First-principles data

La₃Y₉Sc₇Ga₉Al₃SbO₄₈ (R3, no. 146) was studied in DFT-r2SCAN, where its V/N equals 12.5 Å³/atom.

Ba₂LaPN₄ (C2/m, no. 12) (temperature: 300) was studied in Boltzmann equation in PET-MAD, on a structure that the potential relaxed and DFT didn't, where its κC/(κP + κC) at 300 K (phonon BTE, ML potential) equals 7.66 %, its fractional four-phonon scattering rate Γ4/Γ_tot of heat-carrying phonons at 300 K from the Boltzmann transport equation (BTE) using an ML interatomic potential equals 6.7 %, its phonon mean-free-path at a normalised accumulated thermal conductivity of 0.5 at 300 K (Peierls–Boltzmann equation, ML interatomic potential) equals 18.9 nm, its phonon thermal conductivity along a at 300 K from the BTE with MLIP force constants equals 3.06 W/(m·K), its lattice contribution to the thermal conductivity along b at 300 K (Boltzmann transport, ML interatomic potential) equals 2.19 W/(m·K) and its lattice thermal conductivity κL in the c direction at 300 K from the phonon BTE with a machine learning interatomic potential equals 2.44 W/(m·K).

Within r2SCAN+rVV10, CuBe₂BS₄ (Pnma, no. 62) is found to have a formation energy from the elements of -0.78 eV atom⁻¹.

HgCN2 (P21/c) was studied in r2SCAN+D4, where its magnetization M equals 0.00 μB per atom.

La₄BiPdSe₃ (R3m, no. 160) was studied in r2SCAN+rVV10, where its avg. imaginary dielectric constant from band-to-band transitions (800–2500 nm) equals 9.1, its volume-normalized absorption cross-section of a small spherical particle in water, averaged over λ = 700–1350 nm equals 18.4 μm² per μm³ and its volume-normalized absorption cross-section of a small spherical particle in water, averaged over λ = 400–700 nm equals 13.5 μm² per μm³.

Within r2SCANh, KLiSn₂Te₃ (P6₃mc, no. 186) is found to have a magnetization M of 0.00 μB per atom.

Within DFT-HSE06, Pt₂Ga₂O₇ (P2/m, no. 10) is found to have a calculated band gap of 2.26 eV.

CsSnBi (P4̄m2, no. 115) was studied in DFT-r2SCAN, where its bulk modulus equals 10 GPa.

Within DFT-r2SCAN, ZrNb₂Ge₆ (C222, no. 21) is found to have a r2SCAN logarithmically averaged phonon energy ħω_log of 19.7 meV and an electron–phonon coupling constant times mean square phonon energy in r2SCAN of 114 meV².

Within DFT-r2SCAN, ScTiSbO₆ (P312, no. 149) is found to have a V/N of 11.4 Å³/atom.

half-Heusler TaIrGe was studied in DFT-HSE06, where its n-type Fermi surface complexity factor Nv*K* from HSE06 equals 3.2, its minimum eigenvalue of the electron effective mass tensor at the HSE06 level equals 0.30 m0, its HSE06 electron effective mass along the heaviest direction equals 0.30 m0, its minimum vertical separation between the two lowest conduction bands near the CBM (HSE06) equals 0.95 eV, its assured Nv*K* for electrons (HSE06) equals 3.2 and its assured electron density-of-states effective mass (HSE06) equals 0.64 m0.

Pt₃Ga₂Sb (Cmcm, no. 63) was studied in r2SCAN+rVV10, where its ρ equals 13.06 g/cc, its energy relative to competing phases equals 23 meV/atom, its atomization energy per atom equals 5.09 eV atom⁻¹ and its electronic density of states at the Fermi level N(EF) equals 0.39 per eV per atom.

HgBeTe₂ (I4̄2d, no. 122) (carriers: holes) was studied in full matrix elements in PBEsol, on HSE06's bands, where its mobility of holes computed using the full matrix elements equals 130 cm²/Vs.

Within HSE06, of the electrons alone, at long wavelengths, Ti₂PoO₆ (P1̄, no. 2) is found to have a linear birefringence of 0.100 and an index of refraction (n) of 2.352.

Nb2MoGa (P42/mmc) was studied in DFT-r2SCAN, where its formation energy from the elements equals -0.22 eV atom⁻¹.

Within DFT-r2SCAN, RuOsB₄ (P6̄m2, no. 187) is found to have a ρ of 10.31 g/cc, an energy relative to competing phases of 16 meV/atom and an electronic density of states at the Fermi level N(EF) of 0.30 per eV per atom.

In₆AsP₅ (P31m, no. 157) was studied in r2SCAN+rVV10, where its magnetization M equals 0.00 μB per atom.

a (101̄2)-oriented TiNbB₄ surface (P6/mmm, no. 191) was studied in DFT-PBEsol, where its WF equals 4.46 eV.

Within anisotropic Eliashberg theory in r2SCAN, Ti₄TaN₅ (I4/m, no. 87) is found to have a r2SCAN superconducting critical temperature from the anisotropic Eliashberg equations of 15.3 K.

Within r2SCAN, from the optical spectrum, Hf₈C₄N₃ (C2/m, no. 12) is found to have a Drude plasma frequency of 3.77 eV.

Within DFT-r2SCAN, ScNbN₂ (P6₃/mmc, no. 194) is found to have a ρ of 6.38 g/cc and an atomization energy per atom of 6.88 eV atom⁻¹.

Hg₃IrO₆ (R3̄, no. 148) was studied in DFT-r2SCAN, where its V/N equals 15.1 Å³/atom.

Within DFT-r2SCAN, NiAlSi (F4̄3m, no. 216) is found to have a shear modulus of 71 GPa and an E of 185 GPa.

Within r2SCAN+rVV10, CdInSbTe (R3m) is found to have a formation energy from the elements of -0.34 eV atom⁻¹.

Within Boltzmann equation in PET-MAD, on a structure that the potential relaxed and DFT didn't, with Pt's mass set to 75, Ca₂Pt₃O₈ (R3̄m, no. 166) (temperature: 300, mass of: Pt, mass: 75.0) is found to have a coherence fraction κC/κL at 300 K (MLIP, BTE, one element's mass changed) of 2.00 %, a proportion of heat-carrying phonon scattering due to 4-phonon interactions at 300 K (Peierls-Boltzmann equation, machine-learning force field, one element assigned a different mass) of 4.0 %, a phonon mean free path at 50% cumulative lattice thermal conductivity at 300 K (BTE, machine-learning potential, one element's mass changed) of 70.1 nm, a κL along a at 300 K (MLIP + BTE, one element's mass changed) of 27.08 W/(m·K), a BTE-calculated LTC along the b axis at 300 K using a machine-learned force field with one element assigned a different mass of 27.08 W/(m·K) and a phonon thermal conductivity in the c direction at 300 K from the Boltzmann transport equation using a machine-learned interatomic potential, with one element's mass altered of 14.79 W/(m·K).

Within DFT-r2SCAN, Zr₅Al₂SiN (I4/mcm, no. 140) is found to have a ρ of 5.40 g/cc, an energy relative to competing phases of 173 meV/atom, an atomization energy per atom of 5.80 eV atom⁻¹ and an electronic density of states at the Fermi level N(EF) of 0.63 per eV per atom.

Within DFT-r2SCAN, ordered Ta₁.₂₅Nb₀.₇₅O₃ (R3̄, no. 148) (temperature: 300, grain: 50) is found to have a lattice thermal conductivity along the c axis at 300 K (BTE, r2SCAN) of 10.87 W/(m·K) and a r2SCAN lattice thermal conductivity for 50 nm grains normalized to the bulk value at 300 K of 30 %.

Within DFT-PBEsol, BSb3N (P321) is found to have a formation energy from the elements of -0.49 eV atom⁻¹.

Sr₂BiBr (R3̄m, no. 166) was studied in r2SCAN+rVV10, where its ρ equals 5.21 g/cc, its energy relative to competing phases equals 72 meV/atom and its atomization energy per atom equals 3.57 eV atom⁻¹.

Within DFT-r2SCAN, LiIn5P4Te2 (R3m) is found to have a calculated band gap of 0.00 eV.

Within DFT-HSE06, LiVO₃ (R3c, no. 161) is found to have a calculated direct band gap of 4.06 eV. Measurements on LiVO3 (C2/c) find a band gap of 3.1 eV (powder, 295 K, diffuse reflectance).

Within DFT-r2SCAN, LaCoN₂ (I4̄2d, no. 122) is found to have a magnetization M of 0.00 μB per atom.